Simulation summary

DFT (r2SCAN) run on Bi2 Ge2 Te5 (Cm), (100) biaxial strain, ε∥ = +1.6%, ε⊥ = 0 finished: calculated smallest direct gap = 0.396 eV
HSE06+D3 run on C4H8N2O4 (C2/m) finished: calculated smallest direct gap = 4.583 eV
DFT (r2SCAN) run on Ag1 Bi2 Li1 Se4 (P2/m) finished: calculated smallest direct gap = 1.241 eV
hybrid DFT (HSE06) run on barium aluminum niobate (Ba2AlNbO6) (Fm-3m), (111) biaxial strain, ε∥ = +2%, ε⊥ = 0 finished: calculated smallest direct gap = 4.460 eV, energy relative to the unstrained cell = 12.39 meV/atom, mean in-plane stress, positive in tension = 8.060 GPa
HSE12s run on zinc-blende CdSe (F-43m) finished: calculated smallest direct gap = 1.611 eV, hole mass (harmonic mean over directions) = 0.278 m_e [measured: band gap 1.7 eV (zincblende, 300 K); CdSe (P63mc): hole mass 0.6 m_e (density-of-states)]
hybrid DFT (HSE06) run on In1 S2 Sc1 (R3m), at a pressure of 2 GPa finished: calculated smallest direct gap = 2.075 eV
PBEsol+D3(BJ) run on CH8N4O4Se (P-1) finished: calculated smallest direct gap = 4.263 eV
GW (G0W0 from PBE) run on Cu2 Ga1 O4 Sc1 (P-3m1) finished: calculated smallest direct gap = 2.860 eV
hybrid DFT (HSE06) run on F6 N1 Na1 Rb2 (Fm-3m) finished: calculated smallest direct gap = 4.342 eV
B3LYP run on As3 Sc1 Se4 Te2 (Cm) (remark: doubtful) finished: calculated smallest direct gap = 1.370 eV
HSE03 run on carbon disulfide (CS2) (P42/mnm), at a pressure of 1 GPa finished: calculated smallest direct gap = 3.482 eV
hybrid DFT (HSE06) run on F6 Mg1 Sr1 Zn1 (P312), +0.5% equibiaxial strain in (0001) finished: calculated smallest direct gap = 7.798 eV, energy relative to the unstrained cell = 0.133 meV/atom, mean in-plane stress, positive in tension = 0.558 GPa
HSE06+D3 run on bismuth selenochloride (BiSeCl) (P21/m) finished: calculated smallest direct gap = 2.309 eV
HSE06+D3 run on Cd1 Mg2 O6 Sn3 (Cm) finished: calculated smallest direct gap = 2.633 eV, hole mass (harmonic mean over directions) = 0.805 m_e
DFT (r2SCAN) run on hafnium oxide (HfO2) (Pa-3), using the PtO2 cell parameters finished: calculated smallest direct gap = 5.401 eV [measured: unstrained HfO2 (monoclinic, P21/c): smallest direct gap 5.61 eV (powder, 300 K, diffuse reflectance)]
PBE0 run on O4 Sn2 Ti1 (P42/mbc) finished: calculated smallest direct gap = 2.745 eV [measured: optical gap 1.5 eV (roughly, the onset of the photovoltage, at an unstated temperature, by surface photovoltage spectroscopy, on a powder)]
DD-RSH-CAM run on C10H10Cl2HgN6O2 (P-1) finished: calculated smallest direct gap = 5.673 eV
HSE03 run on Hg2 In1 Li1 S2 Se2 (P-4) finished: calculated smallest direct gap = 1.343 eV
GLLB-SC run on As3 B7 Sb4 (R3), -3.6% equibiaxial strain in (0001) finished: calculated smallest direct gap = 1.975 eV
RS-DDH run on Cs1 H1 I2 (I4/mcm), under uniaxial strain of -1% in the [100] direction finished: calculated smallest direct gap = 5.959 eV
hybrid DFT (HSE06) run on ordered Ba0.5Ca0.5Se0.5Te0.5 (R3m) finished: calculated smallest direct gap = 3.046 eV
TM run on Ca3 O14 Sc3 Si2 Ta1 (P321) finished: calculated smallest direct gap = 4.635 eV
HSE12 run on ordered Cs1.5Li0.5PdH2 (Amm2) finished: calculated smallest direct gap = 1.467 eV
DFT-PBEsol run on As4 Ba3 Cu2 Mg2 (P-3m1) finished: calculated smallest direct gap = 0.551 eV
PBEsol+D3(BJ) run on C10H12P2O4 (P-1) finished: calculated smallest direct gap = 3.654 eV
hybrid DFT (HSE06) run on In4AlP4As (R3m) finished: calculated smallest direct gap = 1.358 eV
revM11 run on Ag1 Cs1 P1 Rb1 (P21/m) finished: calculated smallest direct gap = 5.927 eV
hybrid DFT (HSE06) run on Na4 O5 Se1 (I4) finished: calculated smallest direct gap = 3.610 eV
LDA+U run on Cs2 F6 Rh1 Tl1 (Fm-3m) finished: calculated smallest direct gap = 1.920 eV
hybrid DFT (HSE06) run on zinc-blende CdTe (F-43m) finished: calculated smallest direct gap = 1.293 eV [measured: band gap 1.5 eV (sphalerite, at Γ)]
r2SCAN+rVV10 run on C5H10N2O6 (P21), at a pressure of 8 GPa finished: calculated smallest direct gap = 5.130 eV
r2SCAN0 run on C1 S14 (R-3m), at a pressure of 6 GPa finished: calculated smallest direct gap = 4.040 eV